When HfSnGe<sub>2</sub>O<sub>8</sub> (space group No. 35) is calculated with SevenNet-l3i5 (machine-learned potential) (remark: without LO-TO splitting), the ω<sub>max</sub>(Γ) is 786 cm⁻¹.

We ran GGA-PBEsol on B1 PbTe (remark: without LO-TO splitting) and found that its ω<sub>max</sub>(Γ) is 46 cm⁻¹. In the lab, it shows a highest zone-centre phonon of 25.81 cm⁻¹ (rocksalt, single crystal, 100 K, inelastic neutron scattering).

We ran GGA-PBEsol on Al<sub>4</sub>PSb<sub>3</sub> (space group No. 25) (remark: without LO-TO splitting) and found that its ω<sub>max</sub>(Γ) is 393 cm⁻¹.

We ran PET-OMAD-S (machine-learned potential) on BaSe<sub>3</sub> (space group No. 113) ((001) in-plane biaxial strain of +2.25%, no out-of-plane cell relaxation) (remark: without LO-TO splitting) and found that its ω<sub>max</sub>(Γ) is 240 cm⁻¹.

We ran DFT-LDA on SnGe (space group No. 186) (-0.8% [11-20] uniaxial strain) (remark: without LO-TO splitting) and found that its ω<sub>max</sub>(Γ) is 244 cm⁻¹.

When A15 Mo<sub>3</sub>Os (space group No. 223) is calculated with r²SCAN (remark: without LO-TO splitting), the ω<sub>max</sub>(Γ) is 270 cm⁻¹.

We ran PET-OMAD-S (machine-learned potential) on PtAgCu<sub>2</sub> (space group No. 123) (remark: without LO-TO splitting) and found that its ω<sub>max</sub>(Γ) is 231 cm⁻¹.

When Ga2PAs (space group P-4m2) (on the lattice of In2PAs) is calculated with RPBE (remark: without LO-TO splitting), the ω<sub>max</sub>(Γ) is 231 cm⁻¹.